DFT results

1. CdMnTe$_{2}$ (No. 47): GGA-PBEsol V/N 25 Å3/atom
2. fcc elemental iron (No. 225): GGA-PBEsol (remark: not the ground state) magnetization M 0.4 μB/atom [measured: Fe (fcc, Fm-3m): saturation moment per atom = 2.5 μB (film, metastable fcc, epitaxial, high-spin, lattice constant 3.65 A)]
3. Cd$_{3}$Mg$_{2}$O$_{8}$Sn$_{3}$ (No. 5): PBE+D3 m$_{e}$* 1.03 m₀
4. LiNbO3-type manganese metastannate, +1% biaxial strain in the (0001) plane: SevenNet-l3i5 (machine-learned potential) V/N 12 Å3/atom [measured: unstrained MnSnO3 (R-3): volume = 12.02 Å³/atom (diffraction)]